First-principles data

- Ti₂Nb₄Mo₈AlAg [C2/m], -0.8% strain applied along the [100] axis: HSE06 electronic density of states near the Fermi level (within about 0.4 eV) 0.741 states/eV per atom, strain energy 0.710 meV per atom, uniaxial stress (+ tensile, − compressive) -1.794 GPa
- Sr₄GeSeI₂ [P2/m]: PBE0 computed bandgap 1.34 eV
- ordered RbKPbSn₀.₅Si₀.₅ [Amm2]: r2SCAN ΔE_f -0.05 eV atom⁻¹
- barium tin arsenide (BaSnAs) [P2₁/m]: r2SCAN computed bandgap 0.00 eV
- strontium magnesium telluride (Sr₂MgTe₃) [P3̄m1]: PBEsol ΔE_f -1.40 eV atom⁻¹
- HgInTeI [P3m1], biaxially strained by -0.8% in the (0001) plane: MACE-MPA-0+D3(BJ) (machine-learned potential) strain energy 0.691 meV per atom, mean in-plane stress (negative in compression) -0.380 GPa
- Li₂BeSn intermetallic [F4̄3m]: PBEsol lowest optical phonon frequency at Γ (imaginary shown as negative) 262.2 cm^-1
- molybdenum phosphide (MoP₂) [C2/m]: HSE06 electronic density of states near the Fermi level (within about 0.2 eV) 0.122 states/eV per atom, Hill shear modulus 137.1 GPa, modulus of elasticity (Hill average) 335.9 GPa, Voigt-Reuss-Hill Poisson ratio ν_VRH 0.226, polycrystalline longitudinal elastic wave velocity v_l 7.949 km s⁻¹, isotropic aggregate V_S 4.732 km s⁻¹
- iron nickel germanide (FeNi₂Ge) [Fm3̄m]: SevenNet-0 (machine-learned potential) ΔE_f -0.18 eV atom⁻¹; vs expt.: FeNi2Ge (alloy, Pm-3m): formation enthalpy -103.2 kJ/mol, or -0.2674 eV/atom (high-temperature direct reaction calorimetry)
- Hf2ZrSiS8 [P-42m]: PBEsol bulk modulus B 113 GPa
- barium chromium selenide (BaCrSe₃) [Pm3̄m]: PET-OMat-S (machine-learned potential) (remark: not the ground state; without LO-TO splitting) maximum zone-center phonon frequency (no LO-TO splitting) 162 cm^-1
- ordered YSc₀.₅Al₀.₅N₂ [I4̄m2]: r2SCAN ΔE_f -1.70 eV atom⁻¹